PBE gives AlBAs2 in R3m (biaxially strained by -1.5% in the (0001) plane) an energy difference ΔE with respect to the unstrained lattice of 5.002 meV atom⁻¹ and a mean in-plane normal stress in the tension-positive convention of -2.883 GPa.
PBEsol predicts that Mo2TiNb in Fm-3m has a DOS near E_F (about ±0.2 eV) of 1.073 states/eV per atom and a mean Fermi speed of 5.159 10⁵ m/s.
SCAN predicts that Ga4SbP3 in P-43m (remark: doubtful: it includes the strain energy of another functional's geometry) has an enthalpy of mixing ΔH_mix from the F-43m end members GaSb and GaP of 67.88 meV atom⁻¹.
PET-OMAD-S (machine-learned potential) predicts that TaP in I41md (pressurized to 4 GPa) has a bulk elastic modulus of 219 GPa. Measurements on TaP (I41md) at ambient pressure find a bulk modulus of 225 GPa (synchrotron XRD in a diamond anvil cell).
PET-OMAD-S (machine-learned potential) predicts that AlAu2Sc in Fm-3m (remark: without LO-TO splitting) has a maximum zone-center phonon frequency (no LO-TO splitting) of 235 cm-1.
PBEsol predicts that AlAg in P-3m1 has a calculated density of 6.861 g/cm^3, a ⟨d_NN⟩ of 2.729 angstrom, a unit-cell edge length a of 2.918 angstrom, a length of lattice vector c of 8.850 angstrom and a ⟨d⟩ from the Ag site to its 12 NNs of 2.867 angstrom.
SevenNet-0 (machine-learned potential) predicts that Ta2VCN2 in P3m1 (remark: without LO-TO splitting) has a maximum zone-center phonon frequency (no LO-TO splitting) of 591 cm-1.
r2SCAN predicts that Al2CuIr in P4/mmm has a basal-plane resistivity scaling figure of merit (ρ_0λ) of 8.612 10⁻¹⁶ Ω m² and a (ρλ)_c of 14.19 10⁻¹⁶ Ω m².